compound & space group & method & mean atomic volume [Å³/atom] & observed \\
\hline
TiCr$_{2}$ & Fd$\bar{3}$m, #227 & HSE06 & 13 & TiCr2 (P63/mmc): volume 14.05 Å³/atom (diffraction) \\
PdPt5 & C2/m & r2SCAN & 15 & - \\
InSbTe$_{2}$ & P4/mmm, #123 & MACE-MPA-0 (machine-learned potential) & 32 & - \\
SnPbSeTe & Pmn2$_{1}$, #31 & r2SCAN+rVV10 & 31 & - \\